Calculations on Zn2PBr (P3m1) with PBEsol+D3(BJ) yield an atomic volume of 22 Å3/atom.

With GGA-PBEsol, we obtain for YCuAs2 (P4/nmm) an atomic volume of 18 Å3/atom. In experiments on it, the volume is 18.67 Å³/atom (293 K, diffraction).

Calculations on CuGaAsCl (Cc) with PET-OMAD-S (machine-learned potential) yield an atomic volume of 22 Å3/atom.

Calculations on brookite (TiO2) with rigid-ion Morse (force field) yield an atomic volume of 11 Å3/atom. Measurements on it find a volume of 10.72 Å³/atom (diffraction).